{"formula": "HfCu", "sg": "P2₁/m, No. 11", "case": "without spin polarization", "xc": "rev-vdW-DF2", "cell volume per atom [Å^3/atom]": 16.8}
{"formula": "cubic indium zinc sulfide", "sg": "Fd3̄m, No. 227", "measured": "volume 21.21 Å³/atom (diffraction)", "xc": "r2SCAN", "cell volume per atom [Å^3/atom]": 21.5}
{"formula": "YPt2Sn", "sg": "P63/mmc", "xc": "PBEsol", "cell volume per atom [Å^3/atom]": 19.7}
{"formula": "MgSc₂O₄", "sg": "Fd3̄m, No. 227", "xc": "r2SCAN", "cell volume per atom [Å^3/atom]": 11.9}
{"formula": "cubic barium tin oxide", "sg": "Pm3̄m, No. 221", "measured": "volume 13.87 Å³/atom (diffraction)", "xc": "r2SCAN", "cell volume per atom [Å^3/atom]": 14.1}
{"formula": "CoNiPt2", "sg": "P4/mmm", "xc": "r2SCAN", "cell volume per atom [Å^3/atom]": 13.3}
{"formula": "Ti₃Ge", "sg": "I4̄, No. 82", "xc": "r2SCAN", "cell volume per atom [Å^3/atom]": 16.7}
{"formula": "Cu₂SnSeS₂", "sg": "Cmc2₁, No. 36", "xc": "r2SCANh", "cell volume per atom [Å^3/atom]": 21.0}